According to r2SCAN+rVV10, BiTe in P-3m1 has a V/N of 34.9 Å^3/atom. When it is measured, the volume is 33.89 Å³/atom (diffraction).
At the r2SCAN level, LaMn2SiP in I4mm shows a V/N of 17.9 Å^3/atom.
According to r2SCAN, Cs2As4O7 in C2 has a net spin moment of 0.00 μB/atom.
At the r2SCAN level, CrTaO4 in I41md shows a modulus of rigidity of 115 GPa and a Young's modulus of 296 GPa. When CrTaO4 (alloy, P42/mnm) is measured, the shear modulus is 107 GPa and the Young's modulus is 268 GPa.
At the r2SCAN level, NaAgCdSe2 in P3m1 shows a density of 5.51 g/cm^3, a signed distance to the hull of all other phases (positive above) of 15 meV/atom and a cohesive energy of 2.75 eV/atom.
At the r2SCAN+rVV10 level, AgCrSe2 in R-3m shows an E_form of -0.55 eV/atom.
At the r2SCAN+rVV10 level, CsPaS3 in P63/mmc shows a density of 4.82 g/cm^3, a signed distance to the hull of all other phases (positive above) of 26 meV/atom and a cohesive energy of 5.19 eV/atom.
According to LAK, Sr2CaP2 in P3m1 has an E_form of -1.24 eV/atom.
At the PBEsol with the coupling to phonons level, La3Al in Pm-3m shows a Sommerfeld constant γ of 33.50 mJ/(mol K²).
According to r2SCAN, EuF2 in Fm-3m has an E_form of -4.09 eV/atom. Measurements on it find a formation enthalpy of -1188 kJ/mol (298 K, Knudsen effusion with gas dissociation energy).
At the diffusion Monte Carlo on cohesion (with LDA's fixed nodes, against r2SCAN+rVV10) level, Ba2SiTe4 in P21/m shows a DMC correction to E_coh of -0.06 eV/atom.
According to optB86b-vdW, PbPdF4 in I4/mcm has an E_form of -1.87 eV/atom.